DFT results

monoclinic LuAlCl6 (C2); mBJ; calculated E_g (direct): 6.357 eV
HfMoS2Te2 (P3m1); r2SCAN+D3(BJ); density of electronic states g(E) within roughly 0.2 eV on either side of the Fermi level: 0.283 states/eV per atom
tetragonal Al2SnSe (I-42d), at p = 4 GPa; SCAN; calculated bandgap energy: 1.23 eV
tetragonal Sr4Hf3O10 (I4/mmm), at p = 5 GPa; rSCAN; hole effective mass (harmonic mean over directions): 1.347 m0
CrB-type VB (Cmcm), -2.25% uniaxial strain along [100]; LAK; density of electronic states g(E) within roughly 0.2 eV on either side of the Fermi level: 0.282 states/eV per atom; average v_F: 4.318 10⁵ m/s
rhombohedral MgLa2CrO6 (R-3), (0001) biaxial strain, ε = -1.6%; r2SCAN meta-GGA; density of electronic states g(E) within roughly 0.2 eV on either side of the Fermi level: 0.504 states/eV per atom; spin polarization near the Fermi level: 100 %; largest on-site spin moment: 2.022 μ_B; total energy per atom referenced to zero strain: 6.985 meV atom⁻¹; mean biaxial stress (tension positive): -5.808 GPa
hexagonal LiZnAs (P63mc); HSE06 hybrid DFT; calculated bandgap energy: 1.38 eV [experiment: LiZnAs (F-43m): band gap 1.51 eV]
Cd2AlIn3Se8 (R-3m); DFT (PBEsol); V/N: 25.3 Å³/atom
Rb2CuAuC4 (P4/mmm); DFT (PBEsol); bulk modulus B_0: 35 GPa
Cd2STe (R3m), R3m order with 25% unlike pairs; HSE06 hybrid DFT; V/N: 30.2 Å³/atom
cubic PtSbS (P213); DFT (PBEsol); density of electronic states g(E) within roughly 0.4 eV on either side of the Fermi level: 0.423 states/eV per atom
tetragonal CS2 (P42/mnm), at p = 0.5 GPa; DFT-LDA; lowest zone-center optical phonon frequency (negative if imaginary): 63.38 cm-1
trigonal TaWMo2C4 (P3m1), at p = 4.5 GPa; DFT-LDA; calculated bandgap energy: 0.00 eV
triclinic C12H16Cl2AuN4O8 (P-1); SCAN+rVV10; V/N: 9.5 Å³/atom
orthorhombic ordered LaCuAs0.75P0.25 (Imm2), at p = 1.5 GPa; r2SCAN meta-GGA; density of electronic states g(E) within roughly 0.4 eV on either side of the Fermi level: 0.583 states/eV per atom
tetragonal Ni3P2 (P4/mbm), at p = 6 GPa; mBEEF; V/N: 11.1 Å³/atom
tetragonal Ir5Ni3 (I-4m2), (001) biaxial strain, ε = -0.8%; r2SCAN meta-GGA; density of electronic states g(E) within roughly 0.2 eV on either side of the Fermi level: 1.513 states/eV per atom; total energy per atom referenced to zero strain: 2.232 meV atom⁻¹; mean biaxial stress (tension positive): -3.756 GPa
rhombohedral Na2HgMnCl6 (R3), AFM, alternating (0001) planes; HSE06 hybrid DFT; largest on-site spin moment: 4.567 μ_B
cubic Pt7Cu (Fm-3m), -2% [111] uniaxial strain; PET-OMAD-S (machine-learned potential); V/N: 14.5 Å³/atom [experiment: unstrained Pt7Cu (Fm-3m): volume 14.77 Å³/atom (diffraction)]
tetragonal HgAl2Po4 (I-4), (001) biaxial strain, ε = +2%; HSE06 hybrid DFT; V/N: 36.2 Å³/atom
tetragonal Sc2Ni9Ga (P4/mmm), (001) biaxial strain, ε = -1.2%; r2SCAN meta-GGA (remark: doubtful); V/N: 11.8 Å³/atom
tetragonal Sr5Bi2OSe (P4/mmm); SevenNet-0 (machine-learned potential); bulk modulus B_0: 36 GPa
Co2CuAl4 (I4/mmm); DFT (PBEsol); bulk modulus B_0: 114 GPa
hexagonal Sc5Ge3 (P63/mcm); HISS; density of electronic states g(E) within roughly 0.4 eV on either side of the Fermi level: 0.396 states/eV per atom